Calculated properties

## cubic calcium hafnium oxide
PBE results
density ρ: 6.417 g/cm³

## AgNa$_3$O$_3$ in P4$_2$/mnm, no. 136, using the Na$_3$CuO$_3$ cell parameters
PBEsol results
calculated E$_g$ (direct): 1.559 eV

## rocksalt potassium iodide
HSE06@PBE results
calculated band gap: 4.83 eV
experiment: band gap 6.2 eV (rocksalt)

## SiGe in P3m1
GW (G0W0@PBE) results
calculated E$_g$ (direct): 0.991 eV

## HfV3O8 in Pmmm, +4.5% biaxial strain in the (001) plane
PBEsol results
remark: doubtful
N(E) within ~0.4 eV of E$_F$: 0.585 states/eV per atom
spin polarisation of the electronic states near the Fermi level: 98.29 %
strain energy E$_s$: 66.45 meV atom⁻¹

## NbSiC$_2$ in P3m1, no. 156
PET-OMAD-S (machine-learned potential) results
bulk elastic modulus: 196 GPa

## Mg$_3$SeTe$_2$ in P3m1, no. 156
LDA results
bulk elastic modulus: 42 GPa

## NbHfO4 in Cmmm, at 8 GPa
PBEsol results
N(E) within ~0.2 eV of E$_F$: 0.457 states/eV per atom

## Zr$_2$N in P4$_2$/mnm, no. 136, (001)-plane biaxial strain: -4.5%
PW91 results
N(E) within ~0.2 eV of E$_F$: 0.583 states/eV per atom

## CrH$_2$ (chromium(II) hydride) in Fm-3m, no. 225
r2SCAN results
remark: not the ground state
N(E) within ~0.2 eV of E$_F$: 0.290 states/eV per atom
mean carrier speed at the Fermi energy: 4.566 10⁵ m/s
spin polarisation of the electronic states near the Fermi level: 26.44 %
maximum local spin moment: 2.551 Bohr magnetons

## W$_3$NbSe$_8$ in Imm2, no. 44, (010)-plane biaxial strain: +1%
PBE+D3(BJ) results
strain energy E$_s$: 2.662 meV atom⁻¹
average in-plane stress (σ$_{xx}$ + σ$_{yy}$)/2 (tensile > 0): 2.158 GPa

## CaSe$_2$ in I4/mmm, no. 139, uniaxially strained by +1% along [001]
PBE+D3(BJ) results
average lateral strain: 0.002 %

## ordered Ta$_2$Se$_{0.5}$Te$_{0.5}$, sheet, uniaxial ΔL/L$_0$ = +1.5% along the in-plane direction orthogonal to a shortest lattice vector
PET-OMAD-S (machine-learned potential) results
strain energy E$_s$: 2.232 meV atom⁻¹
2D uniaxial stress σ (positive in tension): 2.478 N/m

## chalcopyrite LiGaTe2 in I-42d
r2SCAN results
remark: doubtful
conduction-band effective mass: 0.54 m₀

## Zn$_6$STe$_5$ in Cm, no. 8, (010)-plane biaxial strain: +2%
Stillinger-Weber (force field) results
strain energy E$_s$: 6.824 meV atom⁻¹
average in-plane stress (σ$_{xx}$ + σ$_{yy}$)/2 (tensile > 0): 2.027 GPa

## MoTe2, sheet
revPBE results
calculated band gap: 1.03 eV

## NbGaCGe in P3m1, no. 156, pressure: 1.5 GPa
PBEsol results
remark: doubtful: the result may have an error that comes from the set-up or the analysis
mean first-shell distance at the Nb site: 2.529 Å

## ordered Zr$_{0.5}$Ti$_{0.5}$Ge in Pmmn, no. 59
revPBE results
N(E) within ~0.4 eV of E$_F$: 0.490 states/eV per atom

## ordered Sn$_{0.75}$Si$_{0.25}$C in P-43m, no. 215, (001)-plane biaxial strain: -0.8%
PBE+D3 results
calculated band gap: 1.77 eV

## Ga$_2$InB$_2$P$_5$ in I-4m2, no. 119, (001)-plane biaxial strain: +1%
HSE03 results
calculated band gap: 0.99 eV

## cubic antiperovskite BiCa$_3$N
PBEsol results
cell volume per atom: 22.8 A^3/atom
experiment: volume 23.36 Å³/atom (diffraction)

## ordered Si$_{0.5}$Sn$_{0.5}$ in C2/c, no. 15
r2SCAN results
cell volume per atom: 24.6 A^3/atom

## WHfO$_5$ in Pm, no. 6, (010)-plane biaxial strain: -1%
PBEsol results
distance from W to its farthest first-shell neighbor: 2.048 Å
out-of-plane strain ε$_⊥$ for the (010) orientation: 0.121 %

## GeSi$_2$N$_4$ in R3m, no. 160, uniaxially strained by +1.5% along [0001]
HSE03 results
calculated band gap: 3.52 eV

## Ru$_5$W$_4$Ti in P4/mmm, no. 123, using the TiNb$_4$Ru$_5$ cell parameters
AM05 results
remark: doubtful
N(E) within ~0.2 eV of E$_F$: 1.268 states/eV per atom

## PtS$_2$ (platinum disulphide) in P-3m1, no. 164
PBE+D3(BJ) results
remark: without LO-TO splitting
highest-frequency Γ mode without LO–TO splitting: 330 cm⁻¹
experiment: PtS2 (P-3m1): highest zone-centre phonon 343 cm⁻¹ (film, Raman)

## ScFeO$_3$ in R32, no. 155
PBEsol0 results
calculated band gap: 4.76 eV

## TiWAl6 in P4/mmm
PBE results
N(E) within ~0.2 eV of E$_F$: 0.322 states/eV per atom

## CuAg$_2$Sb in P3m1, no. 156, pressure: 2.5 GPa
PBEsol+D3(BJ) results
remark: doubtful: the k-mesh, or the interpolation on it, may be too coarse
mean carrier speed at the Fermi energy: 8.785 10⁵ m/s

## GaMnBa$_2$O$_5$ in Ima2, no. 46
PBE+U results
enthalpy of formation: -2.60 eV atom⁻¹

## Hf$_2$SrBaO$_6$ in Amm2, no. 38
MACE-MPA-0 (machine-learned potential) results
cell volume per atom: 14.5 A^3/atom

## InBi (indium monobismuthide) in R-3m, no. 166
MACE-MPA-0 (machine-learned potential) results
bulk elastic modulus: 38 GPa